Simulation summary

formula & space group & case & theory & remark & result & measured \\
\hline
WVSiGe3 & Amm2 & - & r²SCAN & - & electron-phonon coupling strength λ 0.226; electron mean free path (EMFP) at room temperature 10.12 nm & - \\
hexagonal TaSi₂ & - & - & optB88-vdW & - & average volume per atom 14.9 Å³ per atom & volume 14.47 Å³/atom (diffraction) \\
hexagonal La₂PtZnSi₂ & P-6m2 & - & HSE & - & theoretical E_gap 0.00 eV & - \\
orthorhombic Mo₃Mn & Cmmm & - & GGA-PBEsol & - & magnetic moment 0.39 μ_B/atom & - \\
triclinic VZr₂Se₃S₃ & P1 & - & r²SCAN & - & N(E) within ~0.4 eV of EF 0.308 states/eV per atom; near-EF spin polarization 77.90 %; highest spin magnetic moment among all atomic sites 1.174 Bohr magnetons & - \\
orthorhombic SrScZn₄ & Pmmm & same cell size and shape as CaScZn₄ & r²SCAN & - & lowest Γ-point phonon frequency excluding acoustic modes (imaginary reported as negative) 92.45 cm⁻¹ & - \\
trigonal Al₃N₂As & P3m1 & - & HSE & - & lowest Γ-point phonon frequency excluding acoustic modes (imaginary reported as negative) 95.71 cm⁻¹ & - \\
tetragonal In₂BC₂ & I4/mmm & - & HSE12 & - & lowest Γ-point phonon frequency excluding acoustic modes (imaginary reported as negative) 91.56 cm⁻¹ & - \\
rhombohedral Sr₂AgP & R-3m & - & rMS-RPBEl & - & theoretical E_gap 0.83 eV & - \\
triclinic ordered Cd₀.₅Zn₀.₅SnSb₀.₅P₁.₅ & P1 & P = 8 GPa & HSE & - & theoretical min. direct gap 1.252 eV & - \\
A15 Cr₃Pt & Pm-3n & P = 4.5 GPa & GGA-PBEsol & without LO-TO splitting & highest optical phonon frequency at Γ 264 cm⁻¹ & - \\
cubic Pt₄TiGa₃Ge₄ & P-43m & - & GGA-PBEsol & without LO-TO splitting & highest optical phonon frequency at Γ 271 cm⁻¹ & - \\
CdS & P42/mnm & -3.6% uniaxial strain along [110] & r2SCAN+D4 & without LO-TO splitting & highest optical phonon frequency at Γ 319 cm⁻¹ & CdS (F-43m): highest zone-centre phonon 246 cm⁻¹ (film, 4.1 nm, 100 K, in situ resonant Raman) \\
triclinic Hg₃As₂Br₂ & P-1 & - & r2SCAN+D3(BJ) & - & average volume per atom 30.0 Å³ per atom & - \\
triclinic Cs₄TlI₃Cl₂ & P1 & - & r2SCAN+SOC & - & average volume per atom 50.3 Å³ per atom & - \\
monoclinic ordered Pb₂ZnSe₁.₅Te₁.₅ & Cm & - & AM05 & - & hole conductivity effective mass (directional harmonic mean) 0.280 m_0 & - \\
stannite Cu₂MnSnSe₄ & I-42m & - & HSE & - & average volume per atom 24.2 Å³ per atom & - \\
trigonal In₂AlP₂As & P-3m1 & - & r²SCAN & - & phonon-limited in-plane resistivity ρab at room temperature 50.40 μΩ-cm; phonon-limited resistivity along the c axis at room temperature 57.66 μΩ-cm; electron-phonon coupling strength λ 1.018; electron mean free path (EMFP) at room temperature 3.062 nm & - \\
monoclinic YInSb₂S₈ & C2/m & - & mTASK & - & conduction-band effective mass 0.65 m_0 & - \\
tetragonal ordered ZrSiTe₀.₅Se₀.₅ & P4mm & -1% isotropic strain within the (110) plane & LAK & - & theoretical E_gap 0.00 eV & - \\
trigonal Se & P3121 & -2.25% biaxial strain in the (10-10) plane, other dimensions held & HSE06+D3 & - & theoretical E_gap 1.98 eV & unstrained Se (P3121): band gap 1.8 eV (0 K) \\
AlGaCO & Pmm2 & - & HISS & - & theoretical E_gap 2.51 eV & - \\
CaAg2Se2 & P-3m1 & - & vdW-DF-C09 & - & average volume per atom 22.7 Å³ per atom & - \\
NbRuSb half-Heusler & - & -3.6% isotropic strain within the (001) plane & r²SCAN & - & average volume per atom 18.8 Å³ per atom & - \\